With GGA-PBE, we obtain for a two-dimensional crystal of 1T-platinum diselenide in P3̄m1, trigonal (2 layers) an E_vac − E_VBM of 4.73 eV.
Calculations on the (112̄0) surface plane of CGe₂Si₃ in P3m1, trigonal (3.6 Å film) with LDA yield an E_vac − E_VBM of 5.12 eV.
In experiments on Li3Sb (α, Na3As type, P63/mmc), the ionisation energy is 3.9 eV (photoemissive threshold). With GGA-PBE, we obtain for the (110) surface plane of cubic lithium antimonide (4.6 Å film) an E_vac − E_VBM of 3.42 eV.
With PBE+D3(BJ), we obtain for a two-dimensional crystal of P-gold(I) bromide (3 layers) an E_vac − E_VBM of 5.31 eV.
Calculations on a two-dimensional crystal of AsBrZr in P3m1, trigonal (1 layer) with LDA (remark: doubtful) yield an E_vac − E_VBM of 5.59 eV.
Calculations on the (010) surface plane of AsGa₂P in Cm, monoclinic (5.9 Å film) with GGA-PBE yield an E_vac − E_VBM of 5.46 eV.
Calculations on a two-dimensional crystal of Pb₄SSe₃ with HSE06@PBE yield an E_vac − E_VBM of 4.61 eV.
With HSEsol, we obtain for the (100) surface of Li3Cl2I in I4/mmm (11.6 Å film) an E_vac − E_VBM of 5.82 eV.
With revPBE, we obtain for a two-dimensional crystal of O1-nickel dioxide in P3̄m1, trigonal (2 layers) an E_vac − E_VBM of 7.82 eV.
With GGA-PBE, we obtain for the (11-20) surface of Si3Ge2Sn in P3m1 (8.1 Å film, hydrogen-capped) an E_vac − E_VBM of 4.60 eV.
Experimentally, SnS (Pnma) has an ionisation energy of 4.71 eV (single crystal, 300 K, XPS). Calculations on the (010) surface of alpha-SnS in Pnma (4.0 Å film) with HSE06@PBE yield an E_vac − E_VBM of 5.50 eV.
With GGA-PBE, we obtain for the (100) surface of KMgAs in P4/nmm (4.6 Å film) an E_vac − E_VBM of 2.72 eV.
With GGA-PBEsol, we obtain for the (010) surface plane of AlInN₆Sc₄ in C2/m, monoclinic (14.0 Å film) an E_vac − E_VBM of 3.47 eV.
Calculations on the (11-20) surface of Sn4PbS3Te2 in R3m (4.3 Å film) with r²SCAN yield an E_vac − E_VBM of 4.85 eV.
With GGA-PBEsol, we obtain for the (010) surface plane of BeSTeZn in Cm, monoclinic (7.7 Å film) an E_vac − E_VBM of 5.73 eV.
Calculations on the (010) surface plane of AlGa₂P₃ in Imm2, orthorhombic (17.5 Å film) with PBE+D3(BJ) yield an E_vac − E_VBM of 5.48 eV.
With GGA-PBE, we obtain for the (101̄0) surface plane of MgSe₂Zn in P6₃mc, hexagonal (10.8 Å film) an E_vac − E_VBM of 5.78 eV.
With GGA-PBEsol, we obtain for a two-dimensional crystal of arsenic trisulfide an E_vac − E_VBM of 5.61 eV.
Calculations on the (100) surface plane of HfO₄Sn in C2/m, monoclinic (10.5 Å film) with HSE06@PBE yield an E_vac − E_VBM of 7.31 eV.
Calculations on a two-dimensional crystal of C₂CoN₂S₂ in C2/m, monoclinic (1 layer) with HSEsol yield an E_vac − E_VBM of 5.82 eV.
With GGA-PBEsol, we obtain for As_Se in a sheet of gallium selenide (1 in 18) an E_vac − E_VBM of 5.51 eV.
In experiments on In2O3 (Ia-3), the ionisation energy is 8.15 eV. With GGA-PBEsol, we obtain for the (0001) surface plane of corundum-type indium oxide in R3̄c, rhombohedral (9.7 Å film) an E_vac − E_VBM of 6.54 eV.
With HSE, we obtain for a two-dimensional crystal of HfSSe an E_vac − E_VBM of 6.36 eV.
Experiment gives SnO2 (P42/mnm) an ionisation energy of 7.9 eV (valence band maximum relative to vacuum). Calculations on the (100) surface plane of tin dioxide in I4/m, tetragonal (5.3 Å film) with PBEsol+D3(BJ) yield an E_vac − E_VBM of 6.81 eV.
Calculations on a two-dimensional crystal of CdI2-type magnesium iodide (4 layers) with PBE+D3(BJ) yield an E_vac − E_VBM of 6.32 eV.
Calculations on the (112̄0) surface plane of alumina in R3m, rhombohedral (6.0 Å film) with HSE06@PBE yield an E_vac − E_VBM of 8.05 eV.
When CdS (phase not stated) is measured, the ionisation energy is 6.7 eV (single crystal, (110) face, 1x1 surface). Calculations on the (110) surface plane of cubic cadmium sulfide in F4̄3m, cubic (6.3 Å film) with GGA-PBEsol yield an E_vac − E_VBM of 5.95 eV.
As measured, KCl (Fm-3m) has an ionisation energy of 8.6 eV (slow-electron absorption). Calculations on the (110) surface of B2 KCl in Pm-3m (13.6 Å film) with GGA-PBE yield an E_vac − E_VBM of 5.57 eV.
Calculations on the (101̄0) surface plane of CdMg₃O₆Zn₂ in P31m, trigonal (5.0 Å film) with GGA-PBEsol yield an E_vac − E_VBM of 5.96 eV.
Calculations on the (101̄0) surface plane of MgO₂Zn in R3̄m, rhombohedral (3.5 Å film) with GGA-PBE yield an E_vac − E_VBM of 5.50 eV.
Calculations on the (010) surface plane of GeSi₃ in Imm2, orthorhombic (19.2 Å film, hydrogen-capped) with r²SCAN yield an E_vac − E_VBM of 4.51 eV.
With r²SCAN, we obtain for the (110) surface of zinc-blende BeS in F-43m (20.7 Å film) an E_vac − E_VBM of 6.72 eV.